DFT results

Hf3Ni4Si4 [Immm]
functional: SevenNet-l3i5 (machine-learned potential)
V/N: 14 Å^3/atom

PdNi2 [P-3m1]
functional: MEAM (force field)
V/N: 12 Å^3/atom

RbPaF6 [Cmme], pressurized to 2.5 GPa
functional: r²SCAN+D3(BJ)
V/N: 17 Å^3/atom
measured: RbPaF6 (Cmme) at ambient pressure: volume = 17.73 Å³/atom (diffraction)

SrCaCo4C4 [I422]
functional: DFT (PBEsol)
V/N: 15 Å^3/atom